Simulation summary

BaGaAlSe4 (space group P4/nbm); HSE06 hybrid DFT; calculated VBM–CBM gap: 2.87 eV
BiNbO₄ (space group Pbcn, no. 60); r2SCAN+rVV10; calculated VBM–CBM gap: 2.83 eV; vs measured: BiNbO4 (phase not stated): band gap 2.6 eV
Cs3AlTe3 (space group P21/c); HSE06 hybrid DFT; calculated VBM–CBM gap: 3.03 eV
TbBi3Se6 (space group P21/m); HSE06 hybrid DFT (remark: 4f levels left out); calculated VBM–CBM gap: 1.40 eV
Ba3SeO6 (space group R-3); HSE06 hybrid DFT; calculated VBM–CBM gap: 4.82 eV
Ag₁₆Hg₈FeSn₇Se₈S₂₄ (space group Cm, no. 8); HSE06 hybrid DFT; calculated VBM–CBM gap: 0.00 eV
BaSn₃O₄ (space group P-62c, no. 190); HSE06 hybrid DFT; calculated VBM–CBM gap: 2.57 eV
LiGaS2 (space group Pna21); HSE06 hybrid DFT; calculated VBM–CBM gap: 4.24 eV; vs measured: optical gap 4.02 eV (at 80 K, from a Tauc plot of absorption, on a single crystal)
K₃GeO₃(NH₂) (space group P-1, no. 2); HSE06 hybrid DFT; calculated VBM–CBM gap: 5.00 eV
Cd₆FeO₈ (space group I4/mmm, no. 139); HSE06 hybrid DFT; calculated VBM–CBM gap: 1.38 eV
BaNb₂O₆ (space group Fm-3m, no. 225); HSE06 hybrid DFT; calculated VBM–CBM gap: 2.75 eV; vs measured: BaNb2O6 (C2221): band gap 3.84 eV (powder, diffuse reflectance)
Gd₇ScNb₈O₃₂ (space group C2, no. 5); HSE06 hybrid DFT; calculated VBM–CBM gap: 5.16 eV
Nd₂O₃ (space group Ia-3, no. 206); HSE06 hybrid DFT (remark: 4f levels left out); calculated VBM–CBM gap: 5.12 eV; vs measured: Nd2O3 (C-form, Ia-3): optical gap 4.0 eV (film, 298 K, UV absorption edge)
kyawthuite (BiSbO₄) (space group C2/c, no. 15); G0W0 with spin-orbit coupling; calculated VBM–CBM gap: 4.45 eV
CH₅PO₃N₂ (space group P-1, no. 2), start: r²SCAN; GW (G0W0@r2SCAN); calculated VBM–CBM gap: 7.89 eV
Zr₂Cu₂In (space group P4₂/mnm, no. 136); r2SCAN meta-GGA; calculated VBM–CBM gap: 0.00 eV
In₁₂RuV₃O₂₈ (space group Imm2, no. 44); HSE06 hybrid DFT; calculated VBM–CBM gap: 2.36 eV
NaSrMnH₆ (space group F-43m, no. 216); HSE06 hybrid DFT; calculated VBM–CBM gap: 2.71 eV
fluorite-type PtAl₂ (space group Fm-3m, no. 225); HSE06 hybrid DFT; calculated VBM–CBM gap: 0.00 eV; vs measured: band gap 0 eV (a metal, no gap)
monoclinic Ni₃(AsO₄)₂; r2SCAN+U; calculated VBM–CBM gap: 3.23 eV
As₁₆S₁₇ (space group P2, no. 3); HSE06 hybrid DFT; calculated VBM–CBM gap: 2.35 eV
Bi₆SeO₁₂ (space group R-3, no. 148); r2SCAN+rVV10; calculated VBM–CBM gap: 2.23 eV
pyrochlore Y2Hf2O7 (space group Fd-3m), start: r²SCAN; GW (G0W0@r2SCAN); calculated VBM–CBM gap: 5.40 eV
BaV₁₀O₁₇ (space group C2/c, no. 15); r2SCAN+U; calculated VBM–CBM gap: 0.84 eV